| Compound | Space group | Case | Theory | Remark | Volume [Å³ per atom] | observed |
|---|---|---|---|---|---|---|
| Cu2GeS2Se | Imm2 | - | HISS | - | 19.5 | - |
| VCo3Al2 | P4/mmm | uniaxial strain ∥ [001]: +1.2% | DFT-HSE06 | doubtful | 12.0 | - |
| MgMoS4 | P2/c | - | DFT-r2SCAN | - | 20.4 | - |
| GaAl3P3Sb | Cm | under 1 GPa pressure | DFT-PBEsol | - | 22.0 | - |
| BaNi3 | R-3m | -1% uniaxial strain along [0001] | r2SCAN+rVV10 | - | 18.7 | - |
| HfCu4Al3 | P4/mmm | - | DFT (LDA) | - | 13.3 | - |
| K2NiF4-type dicalcium silicate | I4/mmm | - | AM05 | - | 10.6 | Ca2SiO4 (P21/c): volume = 12.33 Å³/atom (diffraction) |
| Na3VS3Se | R3m | - | DFT-HSE06 | - | 40.7 | - |